DFT results

## SrAg5 (P6/mmm)
LDA results
average volume per atom: 20 Å³/atom
experiment: volume = 21.47 Å³/atom (diffraction)

## CaAl2Si2-type BaCd2As2 (P-3m1)
mBEEF results
average volume per atom: 28 Å³/atom

## LaMgPtGe2 (#119)
PET-OMat-S (machine-learned potential) results
average volume per atom: 20 Å³/atom

## Ag2AsOF5 (#44)
SevenNet-l3i5 (machine-learned potential) results
average volume per atom: 18 Å³/atom